| Formula | Symmetry | Case | Theory | Remark | Result | experiment |
|---|---|---|---|---|---|---|
| MoCu | P4/mmm | on the lattice of AuCu | DFT-PBE | - | calculated energy band gap 0.00 eV | - |
| CaC₂ | I4/mmm | +2.4% biaxial strain in the (100) plane | DFT-r2SCAN | - | volume per atom 16.6 Å^3/atom | unstrained CaC2 (P-1): volume 16.32 Å³/atom (diffraction) |
| B19 MoIr | Pmma | - | DFT-r2SCAN | - | electronic density of states near the Fermi level (within about 0.2 eV) 0.654 states/eV per atom; mean carrier speed at the Fermi energy 5.912 10⁵ m/s; free-carrier plasma energy averaged over all directions 6.993 eV; direction-averaged resistivity scaling figure of merit (ρ0λ) 6.776 10⁻¹⁶ Ω m² | - |
| smithsonite (ZnCO₃) | - | at 10 GPa | DFT-PBEsol | - | G_VRH 67.99 GPa; VRH Young's modulus 181.2 GPa; C11 334.5 GPa; C12 158.1 GPa; C13 126.6 GPa | - |
| Pd | Fm-3m | +2.4% uniaxial strain along [001] | DFT (LDA) | - | basal-plane resistivity scaling figure of merit (ρ0λ) 3.982 10⁻¹⁶ Ω m²; product of resistivity and electron mean free path along the c direction 3.997 10⁻¹⁶ Ω m²; energy relative to the unstrained structure 2.685 meV per atom; tension-positive uniaxial stress 2.543 GPa | - |
| fluorite CdF₂ | - | +1.6% biaxial strain in the (001) plane | DFT-r2SCAN | - | volume per atom 13.4 Å^3/atom | unstrained CdF2 (Fm-3m): volume 13.03 Å³/atom (diffraction) |
| Pt2Si | I4/mmm | -3% biaxial strain in the (001) plane | DFT-PBEsol | - | calculated energy band gap 0.00 eV | - |
| HgZn2Se2Te | P3m1 | - | DFT-PBEsol | - | C44 18.41 GPa; ν (Hill average) 0.331; polycrystalline longitudinal sound velocity 3.548 km/s; polycrystalline transverse sound velocity 1.784 km/s; elastic Debye temperature θD 200.3 K | - |
| AlB2-type VB₂ | P6/mmm | - | DFT-PBE | without LO-TO splitting | ω_max(Γ) 920 1/cm | - |
| rocksalt ScSb | - | at 1.5 GPa | DFT (LDA) | - | volume per atom 23.2 Å^3/atom | ScSb (Fm-3m) at ambient pressure: volume 25.05 Å³/atom (diffraction) |
| C | Fd3̄m | +1.6% biaxial strain in the (001) plane | GW (G0W0 from PBE) | - | calculated energy band gap 4.90 eV | unstrained C (diamond, Fd-3m): band gap 5.48 eV (CVD) |
| Zr2Ni | I4/mcm | +2.4% uniaxial strain along [100] | WC | - | electronic density of states near the Fermi level (within about 0.2 eV) 1.034 states/eV per atom | - |